DFT results

compound & space group & case & lab value & method & remark & result \\
\hline
half-Heusler YNiBi & F-43m & at 4 GPa & YNiBi (F-43m) at ambient pressure: hole mass = 0.4 m_e (powder, 300 K, density-of-states mass from Seebeck and Hall data) & DFT (PBEsol) & doubtful: the gap is so narrow that the bands may be inverted & orientationally averaged effective hole mass (harmonic average) 0.208 m_0 \\
LiRb2TeF & P4/mmm & - & - & DFT (PBEsol) & - & orientationally averaged effective hole mass (harmonic average) 0.452 m_0; GH 10.24 GPa; Young's modulus E in the Hill approximation 26.82 GPa; elastic constant C11 51.51 GPa; elastic constant C12 1.08 GPa \\
KNa3C4N4 & Fmm2 & - & - & vdW-DF3-opt1 & - & orientationally averaged effective hole mass (harmonic average) 3.923 m_0 \\
SnTiSiGeO7 & P1, No. 1 & - & - & TASK & - & orientationally averaged effective hole mass (harmonic average) 1.733 m_0 \\